Formula & Symmetry & System & Functional & Average volume per atom [Å³/atom] & measured \\
\hline
monoclinic Bi$_{9}$Cd$_{7}$In$_{2}$La$_{2}$ & Cm & spin-unpolarized & DFT-r2SCAN & 33.7 & - \\
monoclinic B$_{2}$O$_{6}$RbSb & Cc & - & DFT-PBE & 13.4 & volume = 12.67 Å³/atom (293 K, diffraction) \\